Simulation summary

Q: What does PBEsol give for orthorhombic Fe-Co-Pt-Ni compound FeCoPtNi (Pmmm, No. 47) (+0.75% uniaxial strain along [010])?
A: The average volume per atom is 12 Å3/atom.

Q: What does PBEsol give for orthorhombic Ag2 Nb3 S6 Te1 (Amm2, No. 38) (+3% biaxial strain in the (001) plane)?
A: The average volume per atom is 20 Å3/atom.

Task: estimate the r²SCAN result for Sn6S5Se (P-3m1).
Answer: average volume per atom 25 Å3/atom

Task: estimate the PBEsol result for C15 ScNi2 (+0.5% biaxial strain in the (001) plane).
Answer: average volume per atom 13 Å3/atom
Experiment gives unstrained ScNi2 (Fd-3m) a volume of 13.84 Å³/atom (diffraction).

Task: estimate the rVV10 result for monoclinic As2 Cl2 Sn1 V1 (P2/m, No. 10) (at 1 GPa).
Answer: average volume per atom 22 Å3/atom

Task: estimate the SevenNet-l3i5 (machine-learned potential) result for monoclinic C1 P5 Ti6 (P2/m, No. 10).
Answer: average volume per atom 15 Å3/atom

Task: estimate the PET-OMAD-S (machine-learned potential) result for trigonal Al4 As1 Ga2 P1 Sb4 (P3m1, No. 156) (-0.8% biaxial strain in the (0001) plane).
Answer: average volume per atom 26 Å3/atom

Q: What does r2SCAN+D4 give for trigonal Al2 As2 Bi1 Ga1 (P3m1, No. 156)?
A: The average volume per atom is 25 Å3/atom.

Task: estimate the rev-vdW-DF2 result for trigonal Ge2 Sc2 Te5 (P-3m1, No. 164) (+1.2% biaxial strain in the (0001) plane).
Answer: average volume per atom 29 Å3/atom

Task: estimate the PBE result for monoclinic Ge3 Sc2 Se3 Te3 (C2/m, No. 12) (at 0.5 GPa).
Answer: average volume per atom 26 Å3/atom

Task: estimate the PBEsol result for hexagonal lanthanum ruthenium arsenide LaRu3As2 (P6/mmm, No. 191) (+0.8% biaxial strain in the (0001) plane).
Answer: average volume per atom 17 Å3/atom

Q: What does SevenNet-l3i5 (machine-learned potential) give for LaLuAl2O6 (I-42m)?
A: The average volume per atom is 11 Å3/atom.

Task: estimate the PBE result for Sc3AlSi (Pm-3m).
Answer: average volume per atom 25 Å3/atom

Task: estimate the PBEsol result for tetragonal Ti-Ta-Co compound TiTaCo6 (P4/mmm, No. 123).
Answer: average volume per atom 11 Å3/atom

Q: What does PET-OMat-S (machine-learned potential) give for trigonal Mo-Ir-Co compound Mo2IrCo (P3m1, No. 156)?
A: The average volume per atom is 14 Å3/atom.

Task: estimate the Tersoff (force field) result for wurtzite gallium arsenide (+3.6% uniaxial strain along [0001]).
Answer: average volume per atom 23 Å3/atom
As measured, unstrained GaAs (F-43m) has a volume of 22.59 Å³/atom (diffraction).

Q: What does PBEsol give for MnO (P42/mmc) (remark: not the ground state)?
A: The average volume per atom is 11 Å3/atom.
Experiment gives MnO (Fm-3m) a volume of 10.96 Å³/atom (diffraction).

Q: What does MACE-MPA-0+D3(BJ) (machine-learned potential) give for tetragonal lithium bismuth zirconium oxide LiBiZr2O6 (P4/mmm, No. 123)?
A: The average volume per atom is 14 Å3/atom.

Task: estimate the PBEsol result for MgZnGe2O6 (R3).
Answer: average volume per atom 10 Å3/atom

Task: estimate the r²SCAN result for Ta2W2CN (P2/m) (+0.75% uniaxial strain along [100]).
Answer: average volume per atom 13 Å3/atom

Q: What does PBE give for cubic lanthanum aluminum iron oxide La4Al3FeO12 (Im-3m, No. 229) (+1.2% biaxial strain in the (001) plane) (remark: doubtful)?
A: The average volume per atom is 11 Å3/atom.

Q: What does PBE+D3(BJ) give for trigonal Al2 As1 B4 N5 (P3m1, No. 156)?
A: The average volume per atom is 11 Å3/atom.

Task: estimate the SevenNet-0+D3(BJ) (machine-learned potential) result for InNbO4 (Imm2).
Answer: average volume per atom 21 Å3/atom
As measured, InNbO4 (P2/c) has a volume of 11.96 Å³/atom (diffraction).

Q: What does GFN1-xTB (tight binding) give for trigonal ordered Sn0.25Si0.25Ge0.5 (P3m1, No. 156) (P3m1 order with 33% unlike pairs)?
A: The average volume per atom is 26 Å3/atom.

Task: estimate the r2SCAN+rVV10 result for monoclinic ruthenium iridium silicide RuIr3Si8 (C2/m, No. 12).
Answer: average volume per atom 15 Å3/atom

Q: What does Stillinger-Weber (force field) give for Hg2Zn5S6Te (R3m)?
A: The average volume per atom is 23 Å3/atom.

Task: estimate the PBE result for NiAs-type SnCu (P63/mmc).
Answer: average volume per atom 19 Å3/atom
When it is measured, the volume is 19.33 Å³/atom (diffraction).

Task: estimate the PBE+D3(BJ) result for trigonal ordered HfS1.5Se0.5 (P3m1, No. 156).
Answer: average volume per atom 23 Å3/atom

Task: estimate the PBEsol result for rhombohedral titanium chromium oxide TiCr3O6 (R3, No. 146) (+1% uniaxial strain along [1-100]).
Answer: average volume per atom 10 Å3/atom

Q: What does PBEsol give for Ta2NbN3 (P3)?
A: The average volume per atom is 11 Å3/atom.

Q: What does PET-OMat-S (machine-learned potential) give for trigonal ordered ZnS0.5Se0.5 (P3m1, No. 156) (at 1 GPa)?
A: The average volume per atom is 22 Å3/atom.

Task: estimate the MACE-MPA-0 (machine-learned potential) result for cubic ordered Hf0.5Zr0.5Mo2 (F-43m, No. 216) (at 10 GPa).
Answer: average volume per atom 17 Å3/atom